DFT results

formula  space group  case  measured  method  volume [Å³ per atom]
ZrTaMo  #67  m/n superlattice, m = 2, n = 2  -  PBE  19
HfZrN  #65  m/n superlattice, m = 1, n = 1  -  PBEsol  15
CsLaHfZrO6  Cm  1 + 1 superlattice  -  MACE-MPA-0+D3(BJ) (machine-learned potential)  15
ordered GeTe0.5S1.5  #5  -  -  PET-MAD-S 1.6+D3(BJ) (machine-learned potential)  26
ordered Mo0.5W0.5SeTe  #156  m/n superlattice, m = 2, n = 2  -  PBE+D3(BJ)  22
HfNbCN  #156  -  -  r²SCAN+rVV10  11
LiAlS2  P3m1  -  -  PBE  20
PtRuNi2Ge4  #6  -  -  PBE  15
ZrSnSe2S2  #156  m/n superlattice, m = 4, n = 4  -  PBE+D3(BJ)  24
In2AlPSb2  I-4m2  -  -  LDA  29
TiWV2O8  P2  2 + 2 superlattice  -  PBEsol  10
CuPt  #129  m/n superlattice, m = 2, n = 2  -  PBE  14
ordered AlAs0.5P0.5  #115  m/n superlattice, m = 1, n = 1  -  MACE-MPA-0 (machine-learned potential)  22
Sn4TeSSe2  P4/mmm  1 + 1 superlattice  -  optB88-vdW  28
ordered Cd0.25Mg0.25Zn0.5S  #111  -  -  PET-MAD-S 1.6 (machine-learned potential)  22
Zn6SSe5  Cm  -  -  PBEsol  22
Al2Ga2P3N  #38  m/n superlattice, m = 1, n = 1  -  LDA  17
hexagonal diamond Si  #194  -  Si (Fd-3m): volume 20.02 Å³/atom (300 K, diffraction)  GFN1-xTB (tight binding)  22
ordered In0.75Al0.25As0.5P0.5  #25  m/n superlattice, m = 2, n = 2  -  PBE  26
NiRuSi4  #129  m/n superlattice, m = 2, n = 2  -  PBEsol  14
ordered Zn0.25Cd0.25Hg0.5S  #156  m/n superlattice, m = 1, n = 1  -  PBEsol  24
WSiC2  #186  -  -  MACE-MPA-0 (machine-learned potential)  11
Sc2In2AlGaN6  #25  m/n superlattice, m = 1, n = 1  -  PET-MAD-S 1.6+D3(BJ) (machine-learned potential)  11
Pb3CdTe2Se2  #8  m/n superlattice, m = 1, n = 1  -  r2SCAN  30